{"formula": "VWS2Se2", "sg": "P-6m2, hexagonal", "case": "Bi on the Se site, sublattice concentration 1/8", "xc": "PET-OMat-S (machine-learned potential)", "remark": "doubtful: it includes the strain energy of another functional's geometry", "substitution energy [eV]": 1.61}
{"formula": "CSi3", "sg": "R3m, rhombohedral", "case": "(11-20) slab, 6.6 Å thick film", "xc": "PBE", "remark": "doubtful: it includes the strain energy of another functional's geometry", "surface energy per unit area [J/m²]": 0.91}
{"formula": "M'-TaYO4", "case": "(010) slab, 16.3 Å thick film", "xc": "HSE06@PBE", "computed smallest valence-to-conduction band gap at the same k-point [eV]": 6.173, "lab value": "bulk TaYO4 (C2/c): optical gap = 5.0 eV (single crystal, absorption edge from Tauc plots of polarized transmittance)"}
{"formula": "InSc2Y2N5", "sg": "I4/mmm, tetragonal", "xc": "PBE", "remark": "without LO-TO splitting", "highest phonon wavenumber at q = 0 (without LO–TO splitting) [cm-1]": 622}
{"formula": "AlGaPSb", "sg": "R3m, rhombohedral", "case": "(11-20) slab, 8.2 Å thick film", "xc": "PBE", "remark": "doubtful: it includes the strain energy of another functional's geometry", "surface energy per unit area [J/m²]": 0.48}
{"formula": "In3Ni2", "sg": "P-3m1, trigonal", "case": "Cd on the In site (11-fold site), sublattice concentration 1/18", "xc": "PBEsol", "substitution energy [eV]": 0.28}
{"formula": "ordered Sb2Se0.5S2.5", "sg": "P1, triclinic", "xc": "HSE06@PBE", "computed largest gap near E_F [eV]": 0.376, "computed electronic gap between occupied and empty levels [eV]": 0.376}
{"formula": "InMgAg4La2", "sg": "P4/mmm, tetragonal", "xc": "PBEsol", "remark": "doubtful: it includes the strain energy of another functional's geometry", "LaAg2In–LaAg2Mg mixing energy (Fm-3m endmembers as reference) [meV per atom]": 4.733}
{"formula": "B2CSe", "sg": "R3m", "case": "sheet, 2 layers", "xc": "LDA", "remark": "doubtful", "EA [eV]": 4.01}
{"formula": "MgRuO3", "sg": "R3c", "xc": "HSE06", "maximum local spin moment [μ_B]": 1.530}
{"formula": "WTaSe4", "sg": "P-6m2, hexagonal", "case": "neutral Se vacancy (next to 3 Ta), 24-atom host supercell, chemical potentials taken from the elemental phases", "xc": "PBE", "remark": "doubtful: it includes the strain energy of another functional's geometry", "formation energy [eV]": 2.46}
{"formula": "In4SeS3", "sg": "Pm-3m", "xc": "r2SCAN", "volume [Å³ per atom]": 23.2}
{"formula": "rocksalt NaCl", "sg": "Fm-3m, cubic", "case": "(001) slab, 5.6 Å thick film", "xc": "PBEsol", "EA [eV]": 1.74, "lab value": "NaCl (rock salt, Fm-3m): electron affinity = 0.5 eV (single crystal, from lowering of Na work function at Na colloids in NaCl, photoconductivity versus photoemission threshold)"}
{"formula": "TaAlO4", "sg": "C2/m, monoclinic", "xc": "LDA", "volume [Å³ per atom]": 11.5, "lab value": "volume = 11.73 Å³/atom (diffraction)"}
{"formula": "rhombohedral Sb", "sg": "R-3m", "case": "(11-20) surface, 8.8 Å film", "xc": "PBE", "average nearest-neighbor distance [Å]": 2.897, "height difference between the highest and lowest nuclei in the film [Å]": 6.354, "shortest interatomic distance d_min [Å]": 2.876}
{"formula": "RbFeTe2", "sg": "C2/c", "case": "neutral Rb vacancy, 32-atom cell, from the pure elements", "xc": "PBE", "formation energy [eV]": 2.25}
{"formula": "Ge5STe4", "sg": "Cm", "case": "(010) surface, 4.1 Å film", "xc": "r2SCAN", "remark": "doubtful: it includes the strain energy of another functional's geometry", "surface energy per unit area [J/m²]": 0.16}
{"formula": "ordered CoGe0.5Si0.5", "sg": "P21, monoclinic", "case": "(001) slab, 13.5 Å thick film", "xc": "PBE", "remark": "doubtful: it includes the strain energy of another functional's geometry", "surface energy per unit area [J/m²]": 1.78}
{"formula": "MnNiAl2", "sg": "P4/mmm", "case": "(110) surface, 7.9 Å film", "xc": "PBEsol", "vacuum work function [eV]": 4.71}
{"formula": "cubic GaP", "xc": "PBE", "bulk modulus K [GPa]": 75, "lab value": "bulk modulus = 88 GPa (293 K)"}
{"formula": "AlTlNi6N2", "sg": "P4/mmm, tetragonal", "case": "Zn on the Ni site (12-fold site), 8.33% Zn substitution", "xc": "PBE", "density of electronic states g(E) within roughly 0.4 eV on either side of the Fermi level [states/eV per atom]": 0.561}
{"formula": "GeSi5", "sg": "P3m1, trigonal", "case": "(11-20) slab, H-terminated 7.8 Å slab", "xc": "revTPSS", "EA [eV]": 3.57}
{"formula": "Nb2Ta2TiHfC6", "sg": "P3m1, trigonal", "case": "W on the Hf site, sublattice concentration 1/4", "xc": "r2SCAN", "density of electronic states g(E) within roughly 0.4 eV on either side of the Fermi level [states/eV per atom]": 0.309}
{"formula": "PtPb4", "sg": "P4/nbm", "xc": "PBEsol", "volume [Å³ per atom]": 26.6, "lab value": "volume = 26.55 Å³/atom (diffraction)"}
{"formula": "Zn3CdS3Se", "sg": "P3m1, trigonal", "case": "neutral Zn vacancy (next to 4 S), (0001) biaxial strain ε = +3% (indexed on the ordered crystal's axes), 32 atoms per cell", "xc": "PBEsol", "mean outward relaxation of the nearest neighbours around the defect [Å]": 0.020, "max. displacement of host atoms [Å]": 0.261}
{"formula": "Al3CuHf2", "sg": "Cm, monoclinic", "case": "neutral Hf vacancy (site 2 of 2), 36 atoms/cell", "xc": "PBEsol", "density of electronic states g(E) within roughly 0.4 eV on either side of the Fermi level [states/eV per atom]": 0.413}
{"formula": "HfO2", "case": "(100) film, t ≈ 8 Å, outermost O atoms replaced with Se", "xc": "r2SCAN", "EA [eV]": 4.81}
{"formula": "Ni2Au", "sg": "C2/m", "case": "(100) surface, 19.6 Å film", "xc": "LDA", "remark": "doubtful: it includes the strain energy of another functional's geometry", "surface energy per unit area [J/m²]": 1.71}
{"formula": "ordered Sn0.5Si0.5C", "sg": "P3m1, trigonal", "case": "Sb on the Si site (site 1 of 2), sublattice concentration 1/8", "xc": "SCAN", "remark": "doubtful: it includes the strain energy of another functional's geometry", "substitution energy [eV]": 3.18}
{"formula": "WTaN2", "sg": "P3m1, trigonal", "case": "(11-20) slab, 7.6 Å thick film", "xc": "PBEsol", "vacuum work function [eV]": 3.96}
{"formula": "CuAu-ordered GaP0.5As0.5", "sg": "P-4m2, tetragonal", "xc": "PBE", "computed largest gap near E_F [eV]": 1.116, "computed electronic gap between occupied and empty levels [eV]": 1.116, "lab value": "GaP0.5As0.5 (alloy, F-43m): band gap = 2.0 eV (300 K)"}
{"formula": "ordered Hg0.5Zn0.5F2", "sg": "Cmmm, orthorhombic", "case": "(100) slab, 7.0 Å thick film", "xc": "LDA", "surface energy per unit area [J/m²]": 0.43}